Simulation summary

## BaMg2P2O8 (P-3), -3% biaxial strain in the (0001) plane, other dimensions held
DFT (r2SCAN) results
conduction-band effective mass: 0.54 m0

## triclinic C3H5NS2 (No. 2)
rVV10 results
V/N: 11.0 Å3/atom
measured: volume 11.34 Å³/atom (120 K, diffraction)

## CsCoS2 (Immm), -2.25% biaxial strain in the (100) plane
PET-OMat-S (machine-learned potential) results
remark: doubtful: it relaxed to a cell whose proportions differ from the given one's by over 8%
V/N: 27.7 Å3/atom

## hexagonal FeNi5 (No. 189)
PET-OMat-S (machine-learned potential) results
lowest zone-center optical phonon frequency (negative if imaginary): 146.5 cm-1